Calculated properties

ilmenite-type NaBiO3 by HSE06 hybrid DFT -> theoretical least direct gap 2.87 eV
BaSn2S5 (No. 56) by vdW-DF3-opt2 -> theoretical least direct gap 1.47 eV
ErCl3 (No. 12) by HSE06 hybrid DFT (remark: 4f levels left out) -> theoretical least direct gap 6.70 eV
cubic perovskite KMnF3 (Pm-3m) by revPBE -> theoretical least direct gap 2.96 eV
InF3 (R-3c), on the r2SCAN structure by G₀W₀@HSE06 -> theoretical least direct gap 9.13 eV; vs experiment: band gap 8.2 eV
Li2WO3(TeO3) (No. 14), on the r2SCAN structure by G₀W₀@PBE -> theoretical least direct gap 5.57 eV
melilite-type Sr2CdGe2OS6, on the r2SCAN structure by HSE06 hybrid DFT -> theoretical least direct gap 3.65 eV; vs experiment: band gap 2.95 eV (tetragonal)
Na2SrGeS4 (No. 161), on the r2SCAN structure by HSE06 with spin-orbit coupling -> theoretical least direct gap 3.82 eV; vs experiment: band gap 3.8 eV (powder, optical absorption edge)
BaHgSe2 (Pmc21), on the r2SCAN+rVV10 structure by G₀W₀@HSE06 -> theoretical least direct gap 2.06 eV; vs experiment: band gap 1.56 eV (optical diffuse reflectance spectroscopy)
MgIn2S4 (No. 74) by AM05 -> theoretical least direct gap 1.00 eV
Sr5Nb4O15 (P-3c1) by PBE0 -> theoretical least direct gap 5.26 eV; vs experiment: optical gap 4.04 eV (at an unstated temperature, from the onset of diffuse reflectance, on a powder)
LiZnN (F-43m), on the r2SCAN structure by an optimally tuned hybrid with spin-orbit coupling -> theoretical least direct gap 1.97 eV; vs experiment: band gap 1.91 eV (at an unstated temperature)